| crystal | space group | case | experiment | functional | remark | result |
|---|---|---|---|---|---|---|
| Ga4As3Bi | Pmm2 | - | - | PBE+D3(BJ) | - | calculated band gap 0.00 eV |
| monoclinic GeSi$_{2}$ | No. 12 | -3% uniaxial strain along [100] | - | GGA-PBE | - | lattice constant a 14.18 Å; lattice constant b 3.938 Å; lattice constant c 9.460 Å; density 3.370 g/cm³; mean distance to the nearest neighbour 2.375 Å; shortest distance from Si to its first shell of neighbours 2.349 Å |
| monoclinic GeSi$_{3}$ | No. 10 | +0.5% uniaxial strain along [100] | - | Tersoff (force field) | - | lowest optical phonon at the zone centre (negative if imaginary) 132.7 cm⁻¹ |
| monoclinic Ge$_{2}$BiSbTe$_{5}$ | No. 8 | -2.25% biaxial strain in the (001) plane | - | r²SCAN | - | calculated smallest direct gap 0.390 eV |
| YNbO4 | P21 | - | - | TPSS | - | electron effective mass 1.48 m_e |
| rhombohedral Ru$_{4}$GeSi$_{3}$ | No. 146 | -1.2% uniaxial strain along [0001] | - | GW (G0W0@PBE) | - | calculated band gap 0.27 eV |
| monoclinic SnSiO$_{4}$ | No. 4 | +3.6% shear strain between [100] and [010] | - | RPBE | doubtful | hole mass (harmonic mean over directions) 4.535 m_e |
| tetragonal Si$_{3}$Sn | No. 115 | +0.8% biaxial strain in the (001) plane | - | LDA | - | volume 23.0 Å³/atom |
| cubic Pb$_{2}$AlTaO$_{6}$ | No. 225 | - | - | MACE-MPA-0 (machine-learned potential) | without LO-TO splitting | highest zone-center phonon 766 cm-1 |
| orthorhombic W$_{2}$SSe$_{3}$ | No. 31 | -2.25% biaxial strain in the (001) plane, other dimensions held | - | LDA | doubtful | electron effective mass 0.38 m_e |
| rhombohedral TaCrC$_{2}$ | No. 166 | - | - | GGA-PBEsol | - | lowest optical phonon at the zone centre (negative if imaginary) 153.9 cm⁻¹ |
| cubic NiSc | No. 221 | - | - | MS2 | doubtful: the k-mesh, or the interpolation on it, may be too coarse | density of states within about 0.2 eV of the Fermi level 0.644 states/eV per atom |
| monoclinic Ge$_{2}$OF$_{2}$ | No. 12 | - | - | HSE06@PBE | - | calculated band gap 4.08 eV |
| tetragonal MoPdGe | No. 129 | - | - | PET-MAD-S 1.6 (machine-learned potential) | - | shear modulus (Hill average) 25.10 GPa; Young's modulus (Hill average) 71.71 GPa; elastic constant C11 211.0 GPa; elastic constant C12 187.7 GPa; elastic constant C13 101.0 GPa; elastic constant C33 305.3 GPa |
| trigonal HgZnSSe | No. 156 | - | - | PBE0 | - | calculated smallest direct gap 1.355 eV |
| hexagonal trilithium bismuthide (Li$_{3}$Bi) | No. 194 | - | - | GGA-PBEsol | - | bulk modulus 25 GPa |
| fct CoPt | - | spins ferromagnetic | CoPt (P4/mmm): net moment = 1.2 μB/atom | GGA-PBEsol | - | magnetic moment 1.09 μB/atom |
| GeSnO4 | F-43m | - | - | GGA-PBE | - | shear modulus (Hill average) 18.43 GPa; Young's modulus (Hill average) 51.73 GPa; elastic constant C11 101.2 GPa; elastic constant C12 83.09 GPa; elastic constant C44 29.59 GPa |
| Fe2CuPt3Ni2 | Pmmm | - | - | PET-OMat-S (machine-learned potential) | not the ground state | volume 13.2 Å³/atom |
| cubic BaCl2 | Fm-3m | - | - | HSE06@PBE | - | calculated smallest direct gap 6.937 eV |
| trigonal CoCu | No. 156 | +1.5% biaxial strain in the (0001) plane | - | MEAM (force field) | - | energy relative to the unstrained cell 4.644 meV/atom; mean in-plane stress, positive in tension 4.152 GPa |
| Ta2PdS6 | - | sheet | - | WC | - | work function 5.55 eV |
| orthorhombic K$_{2}$MnPI | No. 46 | +3% biaxial strain in the (100) plane | - | GGA-PBE | not the ground state; doubtful: the gap is so narrow that the bands may be inverted | electron effective mass 1.01 m_e |
| hexagonal HfZr$_{5}$N$_{6}$ | No. 187 | +3.6% biaxial strain in the (10-10) plane | - | r²SCAN | - | volume 12.6 Å³/atom |